Computed values

TlAlO2(OH)2 (Pc) was studied in r2SCAN+rVV10, where its magnetic moment per atom equals 0.00 μB per atom. Within r2SCAN+rVV10, CaCdTe2 (R-3m) is found to have an atomic volume of 30.0 Å^3/atom. K4Te2S (P42/mcm) was studied in HSE06, where its theoretical energy gap equals 1.86 eV. LiPd2Al3 (P-3m1) was studied in r2SCAN, where its theoretical energy gap equals 0.00 eV. MnAu6Al2 (C2/m) was studied in r2SCAN, where its K_0 equals 135 GPa. InAlS3 (P31c) was studied in r2SCAN+rVV10, where its magnetic moment per atom equals 0.00 μB per atom. Within r2SCAN, VCu7P4 (P-43m) is found to have a shear elastic modulus of 57 GPa and a modulus of elasticity in tension of 150 GPa. Within r2SCAN, the (001) surface of Ba2HfO4 (I4/mmm) (remark: with the H2O split) is found to have an energy of adsorption of H2O of -1.40 eV. Within r2SCAN, MgTiN2 (P4/mmm) is found to have a D_calc of 4.34 g/cc, a formation energy ΔE_cp relative to the most competing phases of 139 meV per atom, an energy of cohesion of 5.42 eV/atom and a density of states at the Fermi level of 0.10 per eV per atom. In experiments on TiO2 (phase not stated), the cohesive energy is 6.609 eV per atom (standard enthalpy of atomisation at 298 K). In experiments on TiO2 (rutile, P42/mnm), the density is 4.26 g/cm³ (white pigment). TiO2 (titanium dioxide) (Pnnm) was studied in r2SCAN, where its D_calc equals 3.79 g/cc, its formation energy ΔE_cp relative to the most competing phases equals 101 meV per atom and its energy of cohesion equals 6.68 eV/atom. UReB4 (P2/m) was studied in r2SCAN, where its D_calc equals 12.55 g/cc, its formation energy ΔE_cp relative to the most competing phases equals 126 meV per atom, its energy of cohesion equals 6.75 eV/atom and its density of states at the Fermi level equals 0.39 per eV per atom. ZrRu6AlC2 (P4/mmm) was studied in r2SCAN, where its E_form equals -0.23 eV/atom. Th4Fe4AlSi3 (P4mm) was studied in r2SCAN, where its maximum atomic magnetic moment μ_max equals 0.96 μ_B, its spontaneous magnetization equals 0.00 T, its Fermi-level spin polarization magnitude equals 0.00 % and its min(E_non-FM) − E_FM equals -174 meV per magnetic atom. Within HSEsol, Ba14Ag14Sb13N (P3) is found to have a D_calc of 6.61 g/cc and a formation energy ΔE_cp relative to the most competing phases of 65 meV per atom. KLiCe2O5 (I4/mcm) was studied in r2SCAN, where its magnetic moment per atom equals 0.00 μB per atom. Ca2TiO4 (Pbca) was studied in r2SCAN, where its K_0 equals 148 GPa. ZrSi2N4 (P-3m1) was studied in HSE06, where its theoretical energy gap equals 1.95 eV. Cd21Se22S (P-1) was studied in HSE06, where its E_form equals -0.55 eV/atom. RbAu (rubidium auride) (Cmcm) was studied in HSE06+D3, where its theoretical energy gap equals 0.16 eV. Within r2SCAN, the (201) surface of Sm5NiBi2 (Pbam) (spin-restricted) is found to have a surface energy per unit area of 0.87 J m-2. Within r2SCAN, Ba2Zn(BO3)F3 (R3m) is found to have an E_form of -3.12 eV/atom. Experiment gives Ta2O5 (Pmmm) a volume of 12.73 Å³/atom (diffraction). Within HSE06, B-tantalum pentoxide is found to have an atomic volume of 12.0 Å^3/atom. LiRh8CuIn10 (P4/m) was studied in r2SCAN+rVV10, where its K_0 equals 130 GPa. Sr3(BO3)2 (strontium orthoborate) (R-3c) was studied in r2SCAN+U ΔSCF, scaled to measurement, where its predicted lowest Ce³⁺ 4f → 5d excitation energy equals 3.48 eV.